Simulation summary

| Compound | Symmetry | observed | Method | Remark | Result |
|---|---|---|---|---|---|
| B₇PO₁₂ | P1 | - | DFT (PBE) | - | ΔH_f -2.3 eV/atom |
| NaAgO₂ (sodium silver oxide) | C2/c | - | r2SCAN meta-GGA | - | calculated band gap E_g 0.7 eV |
| Ti4Nb5Cu | R-3m | - | r2SCAN meta-GGA | - | crystallographic density D_x 7.08 g/cc; energy above the lowest-energy combination of other phases 88 meV per atom; E_coh 5.43 eV/atom; electronic density of states at the Fermi level N(E_F) 1.12 per eV per atom |
| Na₅NiS₄ (sodium nickel sulfide) | I-42m | - | r²SCAN+rVV10 | - | ΔH_f -0.8 eV/atom |
| Co4Ta5Te6 | P-3m1 | - | r²SCAN+rVV10 | the magnetic order is undecided | max. atomic moment 0.61 μB; magnetic polarization J 0.03 T; modulus of the electron spin polarization P(E_F) 20 %; E(lowest non-FM order) − E(FM) 0.0 meV per magnetic atom |
| FeVMoO₇ (iron vanadium molybdenum oxide) | P-1 | - | PBE+U | - | net magnetization 0.0 μB per atom |
| HgAs2O6 | P-31m | - | r²SCANh | - | net magnetization 0.0 μB per atom |
| ordered ReSe₁.₅S₀.₅ | P-1 | - | r²SCAN+rVV10 | - | net magnetization 0.0 μB per atom |
| Gd₃HgB (gadolinium mercury boride) | Pm-3m | - | r2SCAN meta-GGA | - | cell volume per atom 26 Å³/atom |
| Rh₆Pt₃B (rhodium platinum boride) | P-31m | - | r2SCAN meta-GGA | - | max. atomic moment 0.31 μB; magnetic polarization J 0.24 T; modulus of the electron spin polarization P(E_F) 15 %; E(lowest non-FM order) − E(FM) 2 meV per magnetic atom |
| LuFeO₃ (lutetium iron oxide) | R3c | LuFeO3 (Pnma): volume 10.94 Å³/atom (diffraction) | r2SCAN meta-GGA | - | cell volume per atom 12 Å³/atom |
| (SOCl₂)₂(Cl₂) | P2₁/c | - | r²SCAN+D4 | - | crystallographic density D_x 1.96 g/cc; energy above the lowest-energy combination of other phases 15 meV per atom |